Calculated properties

crystal & theory & result & observed \\
\hline
post-perovskite CaIrO$_3$ & BLYP & lattice parameter a 3.238 Å; b 10.022 Å; cell parameter along the c axis 7.414 Å & a = 3.136, b = 9.883, c = 7.299 Å (293 K, diffraction, on the paper's own axes) \\
Heusler Ni$_2$ZrAl & r2SCANh & volume 14.0 Å^3/atom & - \\